Calculated properties

At the SOGGA level, Sr2PdPtSb2 (space group Pc) shows an average volume per atom of 26 A^3/atom.
At the r2SCAN meta-GGA level, monoclinic V$_{2}$MnO$_{6}$ shows an E$_{f}$ of -2.5 eV atom⁻¹. Experimentally, V2MnO6 (C2/m) has a formation enthalpy of -477.9 kcal/mol (298 K, calorimetry).
At the SG4 level, ordered Rb$_{0.5}$K$_{0.5}$O$_{3}$ (space group C2/m, no. 12) shows a DOS within ~0.2 eV of E$_{F}$ of 1.636 states/eV per atom.
At the DFT (PBEsol) level, GeSe2O6 (space group P21/c) (-0.5% biaxial strain in the (100) plane) shows an ε(0) of 8.
At the r2SCAN meta-GGA level, RuPt2 (space group Immm) shows an average volume per atom of 15 A^3/atom.
According to AM05, MgH$_{4}$O$_{2}$BrCl (space group Cm, no. 8) has a theoretical bandgap energy of 4.5 eV.
According to DFT (PBEsol), AlAsO4 (space group Fd-3m) has an average ε$_{∞}$ of 3.492, a directionally averaged long-wavelength refractive index of 1.869 and an optical anisotropy Δn (n$_{e}$ − n$_{o}$) of 0.000. Measurements on AlAsO4 (trigonal, P3121) find a refractive index of 1.596 (at 589.6 nm).
According to PBEsol0, GaCuSeTe (space group I2$_{1}$2$_{1}$2$_{1}$, no. 24) has a theoretical bandgap energy of 1.7 eV. Measurements on GaCuSeTe (I-42d) find a band gap of 1.5 eV (film, optical transmittance and reflectance).